{"formula": "(001) Ca4 La1 Se5 surface", "sg": "I4/mmm", "case": "14.8-Å-thick slab", "xc": "GGA-PBEsol", "vacuum work function [eV]": 2.83}
{"formula": "Mg1 Pb2 Se5 Sn2", "sg": "Imm2", "case": "neutral Va_Se (next to 4 Pb and 2 Sn), simulation box of 30 atoms", "xc": "HSE", "theoretical largest gap near EF [eV]": 0.655, "theoretical energy gap between occupied and unoccupied states [eV]": 0.655}
{"formula": "Bi2 O6 Sr1", "sg": "P-31m", "xc": "HSE", "cell length a [Å]": 5.541, "lattice constant c [Å]": 5.392, "experiment": "a = 5.541, c = 5.34 Å (diffraction)"}
{"formula": "(010) Bi1 Os1 Se1 surface", "sg": "P21/c", "case": "6.4-Å-thick slab", "xc": "HSE", "ionization potential [eV]": 4.83}
{"formula": "O8 Ta2 Zn3", "sg": "C2/c", "case": "Bi_Zn (site 1 of 2), site fraction 1/6", "xc": "AM05", "theoretical largest gap near EF [eV]": 2.605, "theoretical energy gap between occupied and unoccupied states [eV]": 0.111, "experiment": "undoped O8 Ta2 Zn3 (C2/c): band gap 4.5 eV (powder, UV-Vis diffuse reflectance)"}
{"formula": "Br6 Sn1 Zr1", "sg": "R-3", "xc": "GGA-PBEsol", "C13 [GPa]": 12.77, "C33 [GPa]": 32.05, "C44 [GPa]": 15.29, "VRH Poisson's ratio": 0.246, "vL (polycrystal) [km s⁻¹]": 2.615, "polycrystalline shear wave velocity [km s⁻¹]": 1.517}
{"formula": "Hf1 N1 Ta1", "sg": "P4/nmm", "xc": "GGA-PBEsol", "lowest optical-branch frequency at the BZ center (negative for an imaginary mode) [cm-1]": 105.3}
{"formula": "Cr2 Fe1 Se4", "sg": "C2/m", "xc": "HSE", "remark": "doubtful: the run may have ended in a false, metastable or unconverged electronic or spin state", "density of states N(E) averaged over approximately EF ± 0.2 eV [states/eV per atom]": 0.028, "spin polarization near the Fermi level [%]": 90.24, "maximum site-projected spin moment [μB]": 3.045, "experiment": "ordered moment 3.4 μB (monoclinic, for Fe, neutron diffraction)"}
{"formula": "Ca2AlSi", "sg": "Amm2", "case": "(010) surface, 19.9 Å film", "xc": "GGA-PBEsol", "density of states N(E) averaged over approximately EF ± 0.2 eV [states/eV per atom]": 0.448}
{"formula": "Al2 Ga1 N3", "sg": "P4/nmm", "case": "neutral Al_Ga, simulation box of 48 atoms", "xc": "r2SCANh", "theoretical largest gap near EF [eV]": 3.832, "theoretical energy gap between occupied and unoccupied states [eV]": 3.832, "experiment": "Al2 Ga1 N3 (alloy, P63mc): band gap 4.87 eV (film, optical transmittance and reflectance)"}
{"formula": "Mo1 Se2 Te6 W3", "sg": "P3m1", "case": "neutral He_i, simulation box of 36 atoms", "xc": "LAK", "theoretical largest gap near EF [eV]": 0.293, "theoretical energy gap between occupied and unoccupied states [eV]": 0.293}
{"formula": "Sc4Nb6Ge5As", "sg": "Amm2", "case": "far pair", "xc": "SG4", "density of states N(E) averaged over approximately EF ± 0.4 eV [states/eV per atom]": 0.546}